crystal & space group & case & functional & result & expt. \\
\hline
AlAg$_2$Pd$_2$ & I4/mmm & applied [100]–[001] shear of +4.5% & EAM (force field) & frequency of the lowest Γ-point optical mode (negative values denote imaginary frequencies) 58.57 1/cm & - \\
Mg4STe3 & Amm2 & - & r2SCAN & frequency of the lowest Γ-point optical mode (negative values denote imaginary frequencies) 42.72 1/cm & - \\
VTlK$_2$Se$_4$ & I-42m & +1% [001] uniaxial strain & PBEsol & frequency of the lowest Γ-point optical mode (negative values denote imaginary frequencies) 43.25 1/cm & - \\
BC8 Si & - & +1.5% [001] uniaxial strain & GFN1-xTB (tight binding) & frequency of the lowest Γ-point optical mode (negative values denote imaginary frequencies) 140.6 1/cm & - \\
Ti3Co2In3 & P-62m & - & PBEsol & frequency of the lowest Γ-point optical mode (negative values denote imaginary frequencies) 89.07 1/cm & - \\
Li$_3$NaB$_2$F$_{10}$ & C2/m & +0.5% biaxial strain parallel to (001) & HISS & frequency of the lowest Γ-point optical mode (negative values denote imaginary frequencies) -77.38 1/cm & - \\
D019 Fe3Sn & P63/mmc & +1.2% biaxial strain in the (0001) plane & r2SCAN & frequency of the lowest Γ-point optical mode (negative values denote imaginary frequencies) 95.01 1/cm & - \\
rhombohedral ordered HgS$_{0.2}$Se$_{0.2}$Te$_{0.6}$ & R3m, #160 & +2% strain along [0001], no Poisson relaxation & Stillinger-Weber (force field) & frequency of the lowest Γ-point optical mode (negative values denote imaginary frequencies) 22.79 1/cm & - \\
VNb$_2$TaC$_4$ & P3m1 & - & PBEsol & frequency of the lowest Γ-point optical mode (negative values denote imaginary frequencies) 98.15 1/cm & - \\
Zn$_2$HgCd$_3$Te$_6$ & Cm & +2% biaxial strain parallel to (100) & r2SCAN & frequency of the lowest Γ-point optical mode (negative values denote imaginary frequencies) 25.78 1/cm & - \\
TeO$_2$ & Fdd2 & +3% biaxial strain in (001), no Poisson relaxation & r2SCAN & frequency of the lowest Γ-point optical mode (negative values denote imaginary frequencies) 120.8 1/cm; mean electronic dielectric constant ε$_∞$ 4.326; isotropically averaged refractive index n(λ → ∞) 2.080 & unstrained TeO2 (P41212): refractive index = 2.26 (at 633 nm); unstrained TeO2 (alpha, tetragonal paratellurite, P41212): electronic permittivity = 5.38 (single crystal, along c, 300 K, FT-IR reflectance) \\
CrB-type YSi & Cmcm & +0.8% [100] uniaxial strain & PBEsol & frequency of the lowest Γ-point optical mode (negative values denote imaginary frequencies) 149.1 1/cm & - \\